DFT results

At the hybrid DFT (HSE06) level, TiCrAl6 (space group P4/mmm) shows a density of electronic states g(E) within roughly 0.2 eV on either side of the Fermi level of 0.277 states/eV per atom, a spin polarization near the Fermi level of -33.25 % and a max. atomic spin moment ms of 3.184 μ_B.
According to DFT (PBEsol), CoIn2 (space group Fddd) (-0.75% uniaxial strain along [001]) has a density of electronic states g(E) within roughly 0.4 eV on either side of the Fermi level of 0.938 states/eV per atom, an elastic strain energy of 0.504 meV per atom and an axial stress under uniaxial loading (tensile positive) of -1.242 GPa.
At the MS0 level, tetragonal CuAu2Sb (space group P4/mmm) shows an enthalpy of formation of 0.05 eV/atom.
At the SCAN+rVV10 level, orthorhombic TiBaP2 (space group Cmcm) shows a theoretical Eg of 0.00 eV.
According to hybrid DFT (HSE06), Mn6Cu2In (space group Immm) (remark: not the ground state; doubtful) has a volume per atom of 11.9 Å^3/atom.
At the SCAN+rVV10 level, monoclinic CuNi3Co4 (space group P2/m) (remark: doubtful: it includes the strain energy of another functional's geometry) shows an enthalpy of formation of 0.02 eV/atom.
At the hybrid DFT (HSE06) level, monoclinic AuSrSe2 (space group C2/m) shows an enthalpy of formation of -1.14 eV/atom.
At the DD-PBE0 level, NaHS (space group P21/m) shows a theoretical Eg of 5.59 eV.
According to DFT (PBEsol), Rb2SrSn2S4 (space group C2/m) has a volume per atom of 29.5 Å^3/atom.
According to hybrid DFT (HSE06), orthorhombic ordered Hf2TiSi0.5Ge1.5 (space group Amm2) has a theoretical Eg of 0.00 eV.
According to DFT (r2SCAN), trigonal Ge2ZnS2Te (space group P-3m1) has an enthalpy of formation of -0.19 eV/atom.
According to DFT (PBEsol), Sc3InN4 (space group Pm-3m) has a volume per atom of 11.6 Å^3/atom.
According to DFT (PBEsol), rhombohedral Ni2CuSn3 (space group R-3c) has an enthalpy of formation of -0.23 eV/atom.
At the GLLB-SC level, monoclinic PbSrBa2S4 (space group P2/m) (in the unit cell of Ba2SrCaS4) (remark: doubtful) shows a conduction-band effective mass of 0.51 m0.
According to rVV10, trigonal ordered WSe1.2Te0.8 (space group P-3m1) has an enthalpy of formation of -0.03 eV/atom.
At the GW (G0W0 from PBEsol) level, Pb2SbTaO6 (space group R-3) (at 6 GPa) shows a theoretical minimum direct band gap of 1.284 eV.
According to PET-OMat-S (machine-learned potential), trigonal NbSi7C8 (space group P3m1) (remark: without LO-TO splitting) has a highest-frequency Γ mode without LO–TO splitting of 888 1/cm.
According to mBJ, Ga2Al2Te5Se (space group P1) (remark: doubtful) has a direction-averaged hole mass mh (harmonic mean) of 0.501 m0.
At the DFT (PBEsol) level, monoclinic Y4AsN2Se (space group P2/m) shows a bulk elastic modulus of 118 GPa.
According to DFT (r2SCAN), zinc-blende GaN (space group F-43m) has a G_VRH of 111.6 GPa, an isotropic Young's modulus in the Voigt–Reuss–Hill (VRH) scheme of 281.5 GPa, a c11 of 280.0 GPa, a c12 of 153.9 GPa and a c44 of 163.7 GPa. As measured, it has a C11 of 285 GPa (4.7 K, picosecond acoustics). As measured, GaN (F-43m) has a Young's modulus of 293 GPa (film, Berkovich nanoindentation), a C12 of 149 GPa (film, 515 nm, 295 K, surface Brillouin scattering) and a C44 of 157.7 GPa (film, 515 nm, 295 K, surface Brillouin scattering). As measured, GaN (P63mc) has a shear modulus of 123 GPa (isotropic average of measured elastic constants).
At the hybrid DFT (HSE06) level, trigonal Ag2YbLiSb2 (space group P-3m1) (+3% equibiaxial strain in (0001)) shows a density of electronic states g(E) within roughly 0.2 eV on either side of the Fermi level of 0.325 states/eV per atom.
At the r²SCAN+D3(BJ) level, tetragonal OsO4 (space group I-42m) (pressure: 1 GPa) shows a conduction-band effective mass of 1.79 m0.
At the PET-MAD-S 1.6+D3(BJ) (machine-learned potential) level, triclinic C4H4GaI3N2 (space group P-1) (pressure: 6 GPa) shows a volume per atom of 14.9 Å^3/atom. Measurements on C4H4GaI3N2 (P-1) at ambient pressure find a volume of 19.56 Å³/atom (123 K, diffraction).
At the rMS-RPBEl level, ZrPd5Ga (space group P4/mmm) shows a density of electronic states g(E) within roughly 0.2 eV on either side of the Fermi level of 0.182 states/eV per atom.